DFT results

- HgTl<sub>2</sub>SiSe<sub>4</sub> (space group I-42m), +3% biaxial strain in the (100) plane, other dimensions held: DFT-PBEsol calculated direct gap E<sub>g</sub>,dir 0.829 eV
- SbSBr (space group C2/m): r²SCAN+D3(BJ) calculated direct gap E<sub>g</sub>,dir 1.846 eV [measured: SbSBr (Pnma): optical gap = 2.2 eV (approximate, light absorption)]
- Cd<sub>2</sub>KCsSPo<sub>2</sub> (space group Cm), +2.4% biaxial strain in the (001) plane: r²SCANh calculated direct gap E<sub>g</sub>,dir 1.867 eV, strain-induced change in total energy 4.003 meV per atom, average in-plane stress (σ<sub>xx</sub> + σ<sub>yy</sub>)/2 (tensile > 0) 0.707 GPa
- ordered SnS<sub>0.25</sub>Se<sub>1.75</sub> (space group P3m1): SOGGA11 calculated direct gap E<sub>g</sub>,dir 1.114 eV
- YK<sub>2</sub>O<sub>6</sub>I (space group Fm-3m), +3% biaxial strain in the (001) plane, other dimensions held: TASK calculated direct gap E<sub>g</sub>,dir 3.206 eV
- CsKRb2Te2 (space group P-3m1): r²SCAN-L calculated direct gap E<sub>g</sub>,dir 1.988 eV
- W<sub>2</sub>SrO<sub>6</sub> (space group C2/m), -0.5% biaxial strain in the (001) plane: DFT (LDA) calculated direct gap E<sub>g</sub>,dir 1.367 eV
- AlAgSe<sub>2</sub> (space group P3m1), -1% biaxial strain in the (0001) plane: B3PW91 calculated direct gap E<sub>g</sub>,dir 2.172 eV [measured: unstrained AlAgSe2 (chalcopyrite, I-42d): band gap = 2.55 eV]
- CuCaTeF (space group P4/nmm): DFT (r2SCAN) calculated direct gap E<sub>g</sub>,dir 2.255 eV
- Ca<sub>3</sub>STe<sub>2</sub> (space group P-3m1), on the lattice of Sr3STe2: hybrid DFT (HSE06) calculated direct gap E<sub>g</sub>,dir 2.791 eV
- ordered Mg<sub>0.2</sub>Cd<sub>0.8</sub>S<sub>0.4</sub>Se<sub>0.6</sub> (space group Imm2), +1.5% biaxial strain in the (001) plane: hybrid DFT (HSE06) calculated direct gap E<sub>g</sub>,dir 1.989 eV
- Ca<sub>3</sub>GeO (space group Imma), +2.25% biaxial strain in the (001) plane, other dimensions held: HSE03 calculated direct gap E<sub>g</sub>,dir 0.500 eV [measured: Ca3GeO (Imma): optical gap = 0.8 eV (from a Tauc plot for a direct gap, at room temperature, by diffuse reflectance, on a pressed powder)]
- ordered Zr<sub>0.5</sub>Ti<sub>0.5</sub>GeO<sub>4</sub> (space group Immm), at 5 GPa: DD-r²SCANH calculated direct gap E<sub>g</sub>,dir 3.930 eV
- Te2As2S (space group R-3m): HSE06+D3(BJ) calculated direct gap E<sub>g</sub>,dir 0.917 eV
- BiSbV2O8 (space group P2): WC calculated direct gap E<sub>g</sub>,dir 2.399 eV
- ordered AlP<sub>0.5</sub>As<sub>0.5</sub> (space group Pmc2<sub>1</sub>): hybrid DFT (HSE06) calculated direct gap E<sub>g</sub>,dir 2.504 eV
- Cs2CdSnBr6 (space group Fm-3m), on the lattice of Cs2CdSnCl6: hybrid DFT (HSE06) calculated direct gap E<sub>g</sub>,dir 2.586 eV
- ZrPtGe (space group F-43m), at 1.5 GPa: DFT (LDA) calculated direct gap E<sub>g</sub>,dir 1.903 eV
- half-Heusler RhZrSb: hybrid DFT (HSE06) calculated direct gap E<sub>g</sub>,dir 2.550 eV
- CdCaO<sub>2</sub> (space group R-3m): vdW-DF-cx calculated direct gap E<sub>g</sub>,dir 2.382 eV [measured: Cd0.5Ca0.5O (alloy, Fm-3m): optical gap = 2.83 eV]
- Ga<sub>6</sub>InSb<sub>7</sub> (space group R3m): hybrid DFT (HSE06) calculated direct gap E<sub>g</sub>,dir 0.455 eV
- ordered HfS<sub>1.5</sub>Se<sub>0.5</sub> (space group Pm): TASK calculated direct gap E<sub>g</sub>,dir 1.893 eV
- α-Bi2O3 (space group P21/c), +1.6% biaxial strain in the (001) plane, other dimensions held: GW (G₀W₀@PBEsol) calculated direct gap E<sub>g</sub>,dir 3.398 eV [measured: unstrained Bi2O3 (β, tetragonal, P-421c): band gap = 2.58 eV]
- Mg<sub>3</sub>BeSe<sub>4</sub> (space group I-42m): GW (G₀W₀@r²SCAN) calculated direct gap E<sub>g</sub>,dir 4.418 eV
- HgMg<sub>5</sub>O<sub>6</sub> (space group P-6m2): mBJ calculated direct gap E<sub>g</sub>,dir 0.896 eV
- YLaO<sub>3</sub> (space group P2<sub>1</sub>/m): B3LYP calculated direct gap E<sub>g</sub>,dir 4.670 eV
- Ga<sub>3</sub>P<sub>2</sub>As (space group P6<sub>3</sub>mc): hybrid DFT (HSE06) calculated direct gap E<sub>g</sub>,dir 1.815 eV
- Ba3In2O6 (space group I4/mmm): hybrid DFT (HSE06) calculated direct gap E<sub>g</sub>,dir 2.894 eV
- AlGa<sub>2</sub>PSb<sub>2</sub> (space group Imm2): hybrid DFT (HSE06) calculated direct gap E<sub>g</sub>,dir 0.928 eV, m<sub>h</sub>* (harmonic average over directions) 0.154 m0
- ordered Ge<sub>0.125</sub>Si<sub>0.875</sub> (space group P3m1), -0.5% biaxial strain in the (10-10) plane: r²SCANh calculated direct gap E<sub>g</sub>,dir 1.623 eV
- Al<sub>2</sub>ZnTe<sub>4</sub> (space group P-42m): DD-PBE0 calculated direct gap E<sub>g</sub>,dir 2.228 eV
- MgCd2S3 (space group Immm): DFT (r2SCAN) calculated direct gap E<sub>g</sub>,dir 1.224 eV